Ti8Al2SbN4 (Pmm2) by DFT (r2SCAN) → D_calc 4.85 g cm⁻³, signed distance to the hull of all other phases (positive above) 113 meV/atom, cohesive energy 5.64 eV atom⁻¹, Fermi-level density of states 0.51 per eV per atom
Ruddlesden-Popper Ba2SnO4 (I4/mmm), (001) surface by RPBE → H adsorption energy (RPBE) 0.37 eV
CoScCrO4 (cobalt scandium chromium oxide) (P4_122), (103) slab by DFT (r2SCAN) (remark: may be polar) → surface energy per unit area 1.70 J/m2
ReSb5O12(SO4)4 (P1), (001) surface by HSE06, as a correction to r²SCAN+rVV10 (remark: from the mean of two unlike faces) → HSE06 ionization potential 10.57 eV, E_vac − E_CBM (HSE06, most stable face) 7.66 eV
PdRuIr2Te8 (palladium ruthenium iridium telluride) (P-1) by r²SCAN+rVV10 → atomic volume 22.9 A^3/atom
LiAsTeO6 (P-42_1m) by r²SCAN+rVV10 → D_calc 5.79 g cm⁻³, cohesive energy 4.08 eV atom⁻¹
FeB-type lanthanum monosilicide (Pnma) by DFT (r2SCAN) → atomic volume 25.9 A^3/atom; vs experiment: volume 25.16 Å³/atom (diffraction)
Al14As3P11(11-20) surface (P3) by r²SCAN+rVV10 → surface energy per unit area 1.04 J/m2